Computed values

In experiments on unstrained RbBr (Fm-3m), the band gap is 7.2 eV. B2 RbBr (uniaxial strain ∥ [110]: +0.75%) was studied in r2SCANh, where its calculated E_gap equals 5.6 eV.
Within r2SCAN, B2 WMo (ε_biax = +0.75% in the (001) plane) is found to have a calculated E_gap of 0.0 eV.
W2In2PSi in Amm2 was studied in PBE+D3(BJ), where its calculated E_gap equals 0.0 eV.
Within HSE06, Ag2InGaS4 in I-4 (uniaxial strain ∥ [001]: -2.4%) is found to have a calculated E_gap of 1.3 eV.
Within r2SCAN, MoReS2Se2 in P-6m2 (ε_biax = +2.4% in the (0001) plane) is found to have a calculated E_gap of 0.0 eV.
Hf2ZrS6 in R-3 (+1% biaxial strain in the (0001) plane) was studied in HSE06@PBE, where its calculated E_gap equals 1.8 eV.
HgAlO2 in R-3m (pressure: 8 GPa) was studied in rSCAN, where its calculated E_gap equals 0.0 eV.
In the lab, Mg0.5Zn0.5O (alloy) shows a band gap of 4.5 eV (film). Within PBEsol, MgZnO2 in P3m1 (uniaxial strain ∥ [0001]: -1%) is found to have a calculated E_gap of 1.7 eV.
Within PBE0@PBE, Si2GeO6 in C2 (uniaxial strain ∥ [100]: +0.75%) is found to have a calculated E_gap of 7.2 eV.
KNbO3 in P4mm was studied in TPSS, where its calculated E_gap equals 1.5 eV.
HfZrO4 in P-4m2 (ε_biax = +0.8% in the (001) plane) was studied in HSE06@PBE, where its calculated E_gap equals 6.2 eV.
Zn6SeSTe4 in C222 was studied in PBE, where its calculated E_gap equals 0.9 eV.
SbAlP2 in Cm was studied in PBEsol, where its calculated E_gap equals 0.3 eV.
Within MS2, M'-LuTaO4 in P2/c is found to have a calculated E_gap of 4.3 eV.
Within r2SCAN0, SnSiO4 in F-43m is found to have a calculated E_gap of 6.1 eV.
As measured, unstrained ZnS (4H, P63mc) has a band gap of 3.85 eV. Within PBE, 4H-ZnS in P6_3mc (+1.6% biaxial strain in (0001), no Poisson relaxation) is found to have a calculated E_gap of 2.1 eV.
In experiments on ScN (Fm-3m), the band gap is 0.9 eV. Within r2SCAN, zinc-blende ScN in F-43m is found to have a calculated E_gap of 2.8 eV.
Experimentally, Li2GeTeO6 (R3) has a band gap of 4.65 eV (powder, diffuse reflectance). Within HSE06, Li2GeTeO6 in R3 is found to have a calculated E_gap of 3.1 eV.
Within HSE06, Cu2InAlO4 in C2/m is found to have a calculated E_gap of 2.4 eV.
IrPt2PdSi4 in Pm (ε_biax = +2% in the (001) plane) was studied in LAK, where its calculated E_gap equals 0.0 eV.
Within HSE06@PBE, ZrSnSSe3 in P3m1 (ε_biax = -1% in the (0001) plane) is found to have a calculated E_gap of 1.1 eV.
SrSnS2 in P21/c (on the lattice of BaSnS2) was studied in PBEsol, where its calculated E_gap equals 1.2 eV.
CaAl2TiO6 in P4/mmm was studied in SCAN, where its calculated E_gap equals 0.5 eV.
Experiment gives GaN (P63mc) a band gap of 3.44 eV (2H, direct). Within GW (G0W0 from LDA), wurtzite GaN is found to have a calculated E_gap of 3.2 eV.
BiInS2Te in Imm2 (at 4 GPa) was studied in HSE06@PBE, where its calculated E_gap equals 0.9 eV.
In the lab, Co2MnGa (Fm-3m) shows a band gap of 0 eV (L2_1 full Heusler, metallic, no gap). Heusler Co2MnGa was studied in PBE, where its calculated E_gap equals 0.0 eV.
Within rev-vdW-DF2, VNbTe4 in P-6m2 (pressure: 4 GPa) is found to have a calculated E_gap of 0.0 eV.
Experimentally, MgZn2O3 (alloy, P63mc) has a band gap of 3.99 eV (film, optical transmission). MgZn2O3 in R3 (ε_biax = +2.4% in the (0001) plane) was studied in HSE06@PBE, where its calculated E_gap equals 3.2 eV.
Mg6ZnS7 in R-3m was studied in PBEsol+D3(BJ), where its calculated E_gap equals 1.8 eV.
Within HSE06@PBE, AlB4N3As2 in Cm is found to have a calculated E_gap of 1.2 eV.
Within GW (G0W0 from PBE), Cs2IBr in Fm-3m (ε_biax = +1.6% in the (001) plane) is found to have a calculated E_gap of 6.1 eV.
Within PBE, CaMg2PBi in P3m1 (ε_biax = +1.2% in the (11-20) plane) is found to have a calculated E_gap of 0.5 eV.